Calculated properties

1. Li5CrF7 (P1): r2SCAN+U (remark: the magnetic order is undecided) maximum local moment m_max 3.09 μB, saturation magnetic polarisation J_s 0.37 T, energy change from FM to the most stable non-FM ordering 0.0 meV per magnetic atom
2. beta-zirconium diantimonide: r2SCAN, from the optical spectrum ω_p,intra 1.88 eV
3. Lu3Si3C2H (P-62m): DFT-r2SCAN ΔH_f -0.25 eV atom⁻¹
4. caesium nitrate (Pmmn): r2SCAN+rVV10 ρ 3.87 g/cm³, decomposition energy (negative if stable) -148 meV atom⁻¹, cohesive energy (E_coh) 3.96 eV atom⁻¹ [observed: CsNO3 (α): density = 3.685 g/cm³ (293 K)]
5. Rb6W2MoO12 (C2/m): DFT-r2SCAN ΔH_f -2.33 eV atom⁻¹
6. CdHTeF (P6cc): DFT-r2SCAN ΔH_f -1.04 eV atom⁻¹
7. Re (R-3m): DFT-r2SCAN cell volume per atom 14.7 Å3/atom [observed: Re (P63/mmc): volume = 14.71 Å³/atom (diffraction)]
8. molybdenum sulfoselenide (P63mc): DD-r2SCANH with spin-orbit coupling theoretical bandgap 1.04 eV [observed: MoSeS (Janus 1H monolayer, P3m1): optical gap = 1.75 eV (monolayer, 77 K, photoluminescence)]